bismuth nickel oxide [P4mm], at 6 gigapascals
functional: DFT-PBEsol
volume: 10.8 Å³/atom

Cl2 H4 Mg1 O2 [C2/m]
functional: rSCAN
volume: 12.5 Å³/atom
experiment: volume = 12.65 Å³/atom (298 K, diffraction)

gallium aluminum arsenide (GaAl3As4) [Cm]
functional: AM05
volume: 23.3 Å³/atom

PbFe2SnO6 [P4/mmm]
functional: DFT-PBE
volume: 11.5 Å³/atom

caesium hexachlorogermanate [Fm-3m]
functional: DFT-PBE
volume: 32.0 Å³/atom
experiment: volume = 29.56 Å³/atom (diffraction)

tantalum niobium carbide (TaNbC2) [R-3m]
functional: PET-MAD-S 1.6 (machine-learned potential)
volume: 11.2 Å³/atom

Hg2 S1 Te1 [R-3m]
functional: PET-OMAD-S (machine-learned potential)
volume: 23.5 Å³/atom

Ru2PtAg intermetallic [P3m1], +1.5% biaxial strain parallel to (0001)
functional: PET-MAD-S 1.6 (machine-learned potential)
volume: 15.1 Å³/atom

O2 Pb1 Se1 Zr1 [P4mm], -2% biaxial strain parallel to (100)
functional: DFT-PBE
volume: 19.6 Å³/atom

tungsten(IV) sulfide [P6_3/mmc], at 2 gigapascals
functional: MACE-MPA-0+D3(BJ) (machine-learned potential)
volume: 17.3 Å³/atom
experiment: WS2 (P63/mmc) at ambient pressure: volume = 17.68 Å³/atom (diffraction)

manganese molybdenum carbide (MnMoC2) [P6_3/mmc], at 3 gigapascals
functional: DFT-r2SCAN
volume: 9.1 Å³/atom

magnesium indium gallium oxide (Mg3InGaO6) [R3m]
functional: SevenNet-l3i5 (machine-learned potential)
volume: 12.2 Å³/atom

cadmium mercury selenide (CdHgSe2) [R3m]
functional: Stillinger-Weber (force field)
volume: 27.9 Å³/atom

silver lead oxide (Ag5Pb2O6) [P-31m]
functional: DFT-PBE
volume: 15.9 Å³/atom
experiment: volume = 15.03 Å³/atom (diffraction)

As1 Ga3 N2 [P3m1]
functional: PET-MAD-S 1.6 (machine-learned potential)
volume: 14.6 Å³/atom

YNb intermetallic [P-6m2]
functional: PET-OMAD-S (machine-learned potential)
volume: 22.6 Å³/atom

magnesium cadmium zinc telluride (MgCd2ZnTe4) [Cm]
functional: DFT-PBEsol
volume: 32.1 Å³/atom

zinc tin nitride [R3m], -1% biaxial strain parallel to (0001)
functional: r²SCAN+rVV10
volume: 13.4 Å³/atom

indium aluminum antimonide (In4AlSb5) [Imm2], at 1 gigapascals
functional: PET-OMAD-S (machine-learned potential)
volume: 32.6 Å³/atom

O6 Si2 Sn1 [C2]
functional: PET-MAD-S 1.6 (machine-learned potential)
volume: 14.3 Å³/atom

TaVSe5 [I4mm]
functional: DFT-PBEsol
volume: 36.2 Å³/atom

SrCaTi2O6 [Cmcm], +1% biaxial strain in the (001) plane
functional: DFT-PBEsol
volume: 11.7 Å³/atom

hafnium zirconium carbide (Hf7ZrC8) [C2/m]
functional: DFT-PBE
volume: 12.7 Å³/atom

vacancy-ordered double perovskite caesium hafnium chloride
functional: DFT-r2SCAN
volume: 32.1 Å³/atom